1. Ti2HfCN2 (No. 156), +1% (0001) biaxial strain: SevenNet-l3i5 (machine-learned potential) atomic volume 11 Å3/atom
2. MgO (P42/mnm), -1% uniaxial strain along [001]: GW (G0W0@PBEsol) calculated lowest direct band-gap energy E_dir 5.699 eV; vs expt.: unstrained MgO (Fm-3m): band gap 7.7 eV (approximate)
3. MgZnO2 (P3m1): rigid-ion Morse (force field) atomic volume 12 Å3/atom
4. CdZnS2 (P3m1), +0.5% biaxial strain in the (0001) plane: HSE06@PBE calculated band gap Eg 2.4 eV
5. Ga3AlAs4 (No. 25): DFT (PBEsol) atomic volume 23 Å3/atom
6. Cd2Zn2S3Se (No. 156), +0.5% (0001) biaxial strain: r2SCAN+rVV10 strain energy 0.399 meV atom⁻¹, avg. in-plane stress (+ = tension) 0.552 GPa
7. Mn2SSe (No. 12), +1.6% strain along the [001] axis, no transverse cell relaxation: PET-OMat-S (machine-learned potential) strain energy 0.747 meV atom⁻¹, uniaxial stress σ (positive in tension) 0.866 GPa
8. MoSSe (No. 187): PBE+D3(BJ) (remark: without LO-TO splitting) top zone-centre optical mode 455 cm^-1; vs expt.: MoSSe (Janus 2H-type monolayer, P3m1): highest zone-centre phonon 441 cm⁻¹ (monolayer, 298 K, Raman)
9. CaMg4Zr (No. 187): revPBE electronic density of states near the Fermi level (within about 0.4 eV) 0.985 states/eV per atom
10. RuNbO4 (Cmmm), on the lattice of TaNbO4: DFT (PBE) electronic density of states near the Fermi level (within about 0.2 eV) 0.621 states/eV per atom
11. CaPt5 (No. 191), -2% (11-20) biaxial strain: DFT (PBEsol) lattice parameter along the a axis 5.263 Å, c-axis length 4.285 Å, volumetric mass density 16.08 g/cc, average nearest-neighbor distance ⟨dNN⟩ 2.689 Å, minimum first-shell coordination distance d_min of Pt 2.625 Å, largest Pt–ligand distance in the first coordination shell 2.714 Å; vs expt.: unstrained CaPt5 (P6/mmm): a = 5.322, c = 4.368 Å
12. CaCuSe2 (P4/mmm): DFT (PBE) K0 51 GPa